monoclinic Rb2MoO4, under uniaxial strain of +3% in the [100] direction, other dimensions fixed by DFT (PBE) => mean nearest-neighbour distance 2.102 angstrom, smallest first-neighbour distance of oxygen 1.784 angstrom, maximum first-shell bond length around oxygen 1.788 angstrom
Mn5CdS (space group P4/mmm, No. 123) by DFT (PBEsol) => net spin moment 0.00 μB per atom
Al4PAs3 (space group Pmm2, No. 25), under biaxial strain of +3% in the (001) plane, other dimensions fixed by LAK => energy relative to the unstrained structure 21.43 meV atom⁻¹, average in-plane stress (tensile positive) 4.718 GPa
AlB3N4 (space group Imm2) by PBE+D3(BJ) (remark: without LO-TO splitting) => maximum zone-center phonon frequency (no LO-TO splitting) 1525 cm-1
HfZn2 (space group Fd-3m, No. 227), lattice parameters set to HfW2 values by DFT (PBE) => electronic density of states near the Fermi level (within about 0.2 eV) 1.190 states/eV per atom
YBi2 (space group Cmce), on the lattice of LaBi2 by PW91 => electronic density of states near the Fermi level (within about 0.4 eV) 0.455 states/eV per atom
2H-Si by DFT (PBE) => Hill-averaged shear modulus GH 61.80 GPa, Hill Young's modulus EH 150.5 GPa, stiffness matrix element C11 181.8 GPa, stiffness matrix element C12 48.92 GPa, stiffness matrix element C13 33.34 GPa; vs measured: Si (Fd-3m): shear modulus 66.2 GPa, Young's modulus 160 GPa (298 K)
Sr2IrO4 (space group I4/mmm, No. 139) by LAK (remark: doubtful: it includes the strain energy of another functional's geometry) => enthalpy of formation -2.23 eV atom⁻¹
SiC (space group Cm, No. 8) by r2SCAN meta-GGA => computed Eg^dir 1.137 eV; vs measured: SiC (cubic, F-43m): smallest direct gap 6.0 eV (300 K)
TiPtSi2 (space group Pm, No. 6), under uniaxial strain of +3% in the [100] direction, other dimensions fixed by DFT (PBEsol) => mean nearest-neighbour distance 2.506 angstrom, smallest first-neighbour distance of titanium 2.547 angstrom, maximum first-shell bond length around titanium 3.116 angstrom
Ag3AsO3 (space group R3c), +1% biaxial strain in the (0001) plane by DFT (PBEsol) (remark: doubtful: the k-points may have missed a band edge, or a crossing of bands) => electron effective mass m* 1.44 m_e
YSc4InN6 (space group Cm, No. 8), uniaxially strained by -4.5% along [010] by r2SCAN meta-GGA => mean atomic volume 12.0 Å³ per atom
NiPdIn2 (space group C2/m, No. 12), lattice parameters set to NiAuIn2 values by r2SCAN meta-GGA => electronic density of states near the Fermi level (within about 0.4 eV) 0.452 states/eV per atom
CsCl-type IrAl by r2SCAN meta-GGA (remark: doubtful) => electronic density of states near the Fermi level (within about 0.2 eV) 0.233 states/eV per atom
W3GeSi5 (space group Imm2, No. 44), biaxially strained by -1.6% in the (001) plane by DFT (PBE) => a-axis length 3.197 angstrom, length of lattice vector b 9.602 angstrom, lattice parameter c 7.982 angstrom, density 10.36 g cm⁻³, mean nearest-neighbour distance 2.596 angstrom, smallest first-neighbour distance of germanium 2.649 angstrom
NbFeSb half-Heusler by PET-OMat-S (machine-learned potential) => compression modulus 145 GPa
Ba2ZnN2 (space group I4/mmm, No. 139) by HSE06 hybrid DFT => computed Eg^dir 1.258 eV
TaSi5C6 (space group P3m1, No. 156) by DFT (PBE) => mean atomic volume 11.2 Å³ per atom
cubic perovskite CsCdF3, biaxially strained by +1% in the (001) plane by DFT (PBEsol) => computed band gap 3.13 eV
Nb2WVO8 (space group Cmm2, No. 35) by DFT (PBE) (remark: not the ground state) => computed band gap 0.00 eV
Gd2CdP2 (space group Cmc21) by PBE+U => mean atomic volume 22.9 Å³ per atom
Cd2ZnTe3 (space group Cm, No. 8), uniaxially strained by +1% along [001] by mBJ => electron effective mass m* 0.15 m_e
ScAlO3 (space group Cm, No. 8), biaxially strained by +1.5% in the (100) plane by rigid-ion Morse (force field) => mean atomic volume 11.2 Å³ per atom; vs measured: unstrained ScAlO3 (Pnma): volume 9.30 Å³/atom (283 K, diffraction)
NiCu (space group Pmmn, No. 59) by DFT (PBE) => net spin moment 0.14 μB per atom
Zr3SnO8 (space group Immm) by MACE-MPA-0 (machine-learned potential) => mean atomic volume 13.2 Å³ per atom
Pd (space group Fm-3m), at 1.5 GPa by DFT (PBE) => electronic density of states near the Fermi level (within about 0.2 eV) 2.246 states/eV per atom, mean Fermi speed 2.792 10⁵ m/s
wurtzite GaN (space group P63mc), -1.5% biaxial strain in the (0001) plane by Tersoff (force field) => mean atomic volume 11.2 Å³ per atom; vs measured: unstrained GaN (P63mc): volume 11.52 Å³/atom (diffraction)
Ga4TeSe2S, sheet by DFT-LDA (remark: doubtful) => ionisation energy 5.75 eV
MoVW2Se8 (space group P2/m, No. 10) by DFT (PBEsol) => electronic density of states near the Fermi level (within about 0.4 eV) 0.455 states/eV per atom
Fe7Ni (space group C2/m), +1.6% uniaxial strain along [100] by DFT (PBE) => a-axis length 5.027 angstrom, length of lattice vector b 16.12 angstrom, lattice parameter c 2.466 angstrom, density 7.942 g cm⁻³, mean nearest-neighbour distance 2.464 angstrom, smallest first-neighbour distance of nickel 2.466 angstrom
HfZr2TiO8 (space group Amm2) by DFT (PBEsol) => enthalpy of formation -3.37 eV atom⁻¹
Sc3CoC4 (space group Immm, No. 71) by PET-OMat-S (machine-learned potential) => enthalpy of formation -0.51 eV atom⁻¹